Computed values

Formula, Symmetry, Case, Method, Remark, Result, observed
AsIn, -, -, revTPSS, -, TO phonon frequency at Γ 204 1/cm, zone-centre TO phonon 217 cm⁻¹ (300 K)
La₂O₇Zr₂, "Fd-3m, cubic", -, revPBE, -, formation energy per atom -3.3 eV/atom, "formation enthalpy -4102 kJ/mol (powder, 298 K, high-temperature oxide melt drop solution calorimetry)"
CsCl-type BrTl, "Pm-3m, cubic", -, RPBE, "negative for an imaginary frequency, so the structure is unstable in this method; without LO-TO splitting", top zone-centre optical mode -30 1/cm, zone-centre TO phonon 43 cm⁻¹ (table mostly at 300 K)
Li2GeO3, Cmc21, -, r²SCAN0, -, elastic stiffness constant C33 147 GPa; elastic stiffness constant C44 60.5 GPa; elastic stiffness constant C66 39.8 GPa, -
Al₅Co₂, "P6₃/mmc, hexagonal", -, revPBE+D3, -, spin magnetic moment μ_S on the cobalt atom 0.00 μB, -
half-Heusler LuPtBi, F-43m, -, vdW-DF2, -, longitudinal wave velocity v_l 3.08 km s⁻¹; transverse elastic wave velocity 1.54 km s⁻¹; θ_D 171 K, "Debye temperature 190 K (cubic half-Heusler, calorimetric, specific heat)"
high-temperature Ge₃Ru₂, -, -, vdW-DF3-opt2, -, atomic volume 15 Å3/atom, volume 14.76 Å³/atom (diffraction)
orthorhombic BaI₂, "Pnma, orthorhombic", -, "PET-OMATPES (a learned potential that was trained on r²SCAN), at its own relaxed structure and not DFT's", -, formation energy per atom -2.1 eV/atom, formation enthalpy -605 kJ/mol (PbCl2 type)
hcp Er, -, -, MS2, -, unit-cell parameter a 3.526 angstrom; c 5.460 angstrom, "a = 3.559, c = 5.585 Å (hcp, 297 K)"
Cu₂S₄SnZn, "I-4, tetragonal", on the r2SCAN structure, DD-r²SCANH with spin-orbit coupling, -, computed smallest direct gap 1.18 eV, -
demicheleite-(Br) (BiSBr), Pnma, -, r²SCAN, -, unit-cell parameter a 8.365 angstrom; c 10.147 angstrom, "a = 8.155, b = 4.064, c = 9.86 Å (powder X-ray diffraction, on the paper's own axes)"
1T-PtS₂, "P-3m1, trigonal", -, B3LYP, it relaxed far from the starting structure; without LO-TO splitting, top zone-centre optical mode 332 1/cm, "PtS2 (P-3m1): highest zone-centre phonon 343 cm⁻¹ (film, Raman)"